{"formula": "Hf2Ge", "sg": "I4/mcm, #140", "xc": "r²SCAN", "mass density [g/cm³]": 12.39, "decomposition energy ΔE_d (compound minus competing phases) [meV/atom]": -56, "cohesive energy [eV per atom]": 6.25, "electronic DOS g(E_F) [per eV per atom]": 0.37}
{"formula": "calcium chlorite", "sg": "C2/m, #12", "xc": "r²SCAN", "ΔH_f [eV per atom]": -0.87, "observed": "Ca(ClO2)2 (phase not stated): formation enthalpy = -162.1 kcal/mol (298 K)"}
{"formula": "TlPt", "sg": "P63/mmc, #194", "xc": "r²SCAN", "ΔH_f [eV per atom]": -0.04}
{"formula": "rutile (titanium dioxide)", "xc": "r2SCAN+rVV10", "lowest zone-centre optical mode frequency [cm-1]": 88, "highest Γ-point phonon frequency including LO–TO splitting [cm-1]": 820}
{"formula": "sodium zinc antimonide", "sg": "Pnma, #62", "xc": "r²SCAN", "net spin moment [μ_B/atom]": 0.00}
{"formula": "HfS", "sg": "P63/mmc", "xc": "r²SCAN", "ΔH_f [eV per atom]": -1.39}
{"formula": "copper silver selenide", "sg": "Cmcm, #63", "xc": "HSE06", "computed band gap [eV]": 0.96}
{"formula": "zirconium selenite", "sg": "P21, #4", "xc": "r²SCAN", "maximum thickness-extensional electromechanical coupling k_t² [%]": 13.9, "maximum longitudinal piezoelectric constant e_33 [C/m²]": 0.76, "maximum e31,f [C/m²]": 0.55, "d_h [pC/N]": 39.4, "largest squared coupling factor of the thickness-shear mode [%]": 18.0}
{"formula": "InSmSe2", "sg": "R-3m, #166", "case": "temperature: 300, carriers: holes, doping: 19", "xc": "derived from HSE06 and from r2SCAN's bands with HSE06's correction to the gap (with spin-orbit coupling)", "remark": "4f levels left out", "computed band gap including spin-orbit coupling [eV]": 0.95}
{"formula": "LiNaS", "sg": "P4/nmm, #129", "case": "temperature: 300", "xc": "Boltzmann equation in PET-MAD (on a structure that the potential relaxed and DFT didn't)", "average κ_L at room temperature (MLIP, BTE) [W/m-K]": 3.80, "largest principal value of the lattice thermal conductivity tensor at room temperature (machine learning interatomic potential, phonon BTE) [W/m-K]": 4.10, "lowest directional lattice thermal conductivity at room temperature from the Boltzmann transport equation with a machine-learning interatomic potential [W/m-K]": 3.30, "max-to-min anisotropy ratio of the phonon thermal conductivity at room temperature from BTE calculations with a machine-learned force field": 1.24, "MLIP-BTE average κ_lat at room temperature with no isotope scattering [W/m-K]": 3.90, "mode-averaged relative phonon linewidth ⟨Γ/ω⟩ (MLFF + BTE, 300 K) [%]": 3.0}
{"formula": "La4O4Se3", "sg": "Amm2", "xc": "HSE06", "computed band gap [eV]": 2.24, "observed": "band gap = 1.89 eV (diffuse reflectance)"}
{"formula": "CsAlMo2O8", "sg": "P-3m1", "xc": "HSE06", "volume [A^3/atom]": 18.6, "observed": "volume = 17.87 Å³/atom (diffraction)"}
{"formula": "AuScSi", "sg": "P-6m2, #187", "case": "element: Au", "xc": "PBEsol, harmonic", "lowest zone-centre optic phonon wavenumber calculated with PBEsol (negative when imaginary) [cm-1]": 88, "GGA-PBEsol frequency of the top Gamma-point phonon excluding the LO shift [cm-1]": 330, "lowest phonon frequency at cell-doubling q-points (PBEsol, negative if imaginary) [cm-1]": 64, "most negative phonon frequency (PBEsol, 0 if no imaginary modes) [cm-1]": 0, "maximum phonon frequency (PBEsol) [cm-1]": 381, "⟨ω_ph⟩ from PBEsol [cm-1]": 196}
{"formula": "InScOBr2", "sg": "Cmcm, #63", "xc": "r2SCAN+rVV10 with independent particles and HSE06's gap, where absorption reaches 1 per μm", "remark": "by direct transitions alone, 0.19 eV above the indirect gap", "photon energy at α = 1 × 10⁴ cm⁻¹ [eV]": 2.98}
{"formula": "Ag2KPS4", "sg": "I-42m, #121", "case": "gap: HSE06, wavelength: 589, thickness: 500", "xc": "r2SCAN with independent particles and HSE06's gap, where absorption reaches 1 per μm", "remark": "by direct transitions alone, 1.16 eV above the indirect gap", "photon energy at α = 1 × 10⁴ cm⁻¹ [eV]": 3.44}
{"formula": "Tl2In2V2O7", "sg": "P-3m1", "xc": "r2SCAN+rVV10", "computed E_g^dir [eV]": 1.77}
{"formula": "Ru2CaAs2", "sg": "I4/mmm, #139", "xc": "linear response in PBEsol", "dimensionless e-ph coupling constant": 0.25}
{"formula": "La2GaAlO6", "sg": "R-3", "xc": "r²SCAN", "volume [A^3/atom]": 11.3}
{"formula": "NbCuOCl4", "sg": "P4/n, #85", "xc": "the Bethe-Salpeter equation (on r2SCAN's bands)", "BSE-calculated electron–hole binding energy of the lowest-lying spin-singlet exciton [eV]": 0.332, "energy of the first bright exciton relative to the lowest singlet exciton [meV]": 163, "energy of the first non-dark singlet exciton relative to the lowest singlet [meV]": 163, "total oscillator strength of the lowest bright exciton [per nm³]": 1.46, "f_osc (first bright exciton, optimal polarization) [per nm³]": 2.2, "E(S_1) − E(T_1) [meV]": 30.6}
{"formula": "Li2HgCdSb2", "sg": "P-4m2", "xc": "r2SCANh", "ΔH_f [eV per atom]": -0.43}
{"formula": "In3PO4", "sg": "P63", "xc": "r2SCAN+rVV10 with independent particles and HSE06's gap, at long wavelengths", "Δn(ω→0) in the IPA": 0.689, "static refractive index in the independent-particle approximation": 2.77}
{"formula": "ScAgS2", "sg": "I41md, #109", "xc": "r²SCAN", "volume [A^3/atom]": 19.6}
{"formula": "KRbS", "sg": "Pnma, #62", "xc": "LDA", "TD-DFT optical penetration depth δ_p at λ = 30.4 nm [nm]": 58.8, "TD-DFT optical penetration depth δ_p at λ = 58.4 nm [nm]": 11.5, "reflectivity at 30.4 nm (TDDFT) [%]": 0.57, "reflectivity at 58.4 nm (TDDFT) [%]": 4.2, "attenuation length at λ = 30.4 nm normalized to its value at λ = 58.4 nm": 5.1}
{"formula": "purple plague (AuAl2)", "xc": "r2SCAN, for the best-conducting or the mean polarisation", "lowest plasmon energy (best-conducting or mean polarization) [eV]": 2.21}